First-principles data

Formula & Symmetry & Theory & Cell volume per atom [Å³/atom] & expt. \\
\hline
perovskite CaZrS$_{3}$ & Pnma & r2SCAN & 22.3 & - \\
F5 In1 Mg1 & C2/c & r2SCAN & 13.1 & - \\
AgScSeS & R3m & r2SCAN & 22.4 & - \\
Ge2Se3 & Pnma & r2SCAN+rVV10 & 23.7 & - \\
Nb2 Pd1 & Fmmm & r2SCAN & 16.8 & - \\
Al3 Ge2 Pd1 Y3 & P$\bar{6}$2m & r2SCAN & 19.8 & - \\
Ag3VO4 & C2/c & r2SCAN & 14.4 & volume 14.55 Å³/atom (153 K, diffraction) \\
Cu3VO4 & I-42m & r2SCAN+U & 11.7 & - \\
Al16 Ru7 Zr6 & Fm$\bar{3}$m & r2SCAN & 16.0 & - \\
V2P3O10 & P21/m & r2SCAN+U & 11.7 & - \\
Cd2GeO4 & P4322 & HSE06 & 12.5 & Cd2GeO4 (Pnma): volume 13.54 Å³/atom (diffraction) \\
B2 Ca3 Ni6 Ru1 & R$\bar{3}$m & r2SCAN & 13.5 & - \\
Ba2 Mg3 Si4 & C2/m & r2SCAN & 24.2 & - \\
Na2OsO4 & P-62m & r2SCANh & 11.7 & - \\
Sr5MoN5 & C2/m & r2SCAN+rVV10 & 22.2 & - \\
CaRu2C2 & C2/m & r2SCAN & 15.8 & - \\
Ag2Al2Te3Se & C2 & r2SCAN+rVV10 & 28.7 & - \\
Li1 Pd1 & P$\bar{6}$m2 & r2SCAN & 13.7 & volume 13.76 Å³/atom (diffraction) \\
Li4 Si4 Th3 & Immm & r2SCAN & 19.7 & - \\
Al1 Ca1 La1 O4 & I4mm & r2SCAN & 12.1 & - \\
Cu2 Rb2 Sn1 Te4 & Fmm2 & r2SCAN & 31.7 & - \\
Cl2 O5 Sb4 & P2$_{1}$/c & r2SCAN+rVV10 & 19.4 & volume 19.51 Å³/atom (293 K, diffraction) \\
Cu2 Ga2 S1 Se3 & C2 & r2SCAN & 21.0 & - \\
Mg1 Se8 Zn7 & F$\bar{4}$3m & r2SCAN & 23.2 & - \\